CsCaSiTe3 (P-31m) / DFT-HSE06 / theoretical direct band gap 2.73 eV / bandgap calculated with spin–orbit coupling (SOC) 2.44 eV
Pd5Au4In (Cmmm), (010) face / DFT-r2SCAN / surface energy 1.13 J/m²
orthorhombic lanthanum gallate (Pnma) / DFT-r2SCAN / volume per atom 11.8 Å3/atom [experimental value: volume 11.78 Å³/atom (diffraction)]
Sr2LaN2 (R-3m) / r2SCAN+rVV10 / magnetic moment 0.00 μ_B/atom
W2B3 (P-3m1) / DFT-r2SCAN / incompressibility 313 GPa
NiFe2(PO4)2 (P21/c), neutral Ni vacancy, Ni-rich / r2SCAN+U / defect formation enthalpy ΔH_f 1.83 eV
Ta3Ru8Sn5 (C2/m) / DFT-r2SCAN / volume per atom 16.3 Å3/atom
TaO(AsO4) (Pnma) / DFT-r2SCAN / enthalpy of formation -2.22 eV atom⁻¹
MgCoGaO4 (Imma) / DFT-HSE06 / theoretical direct band gap 4.22 eV
CsBiO2 (C2/c), (010) surface / DFT-r2SCAN / surface energy 0.14 J/m²
Al2CS (P-4m2) / DFT-r2SCAN / magnetic moment 0.00 μ_B/atom
La3Mg3HfTaO12 (Fddd) / DFT-HSE06 / theoretical direct band gap 5.90 eV
Mg3Be4CdH16 (P-4) / DFT-r2SCAN / magnetic moment 0.00 μ_B/atom
KTaMoO6 (Pnma) / DFT-HSE06 / magnetic moment 0.00 μ_B/atom
GdBi15Te15Se16S (P1), (101) face / r2SCAN+rVV10 / surface energy 0.38 J/m²
Ce2Mn2C3 (C2/m) / DFT-PBEsol / magnetic moment 0.00 μ_B/atom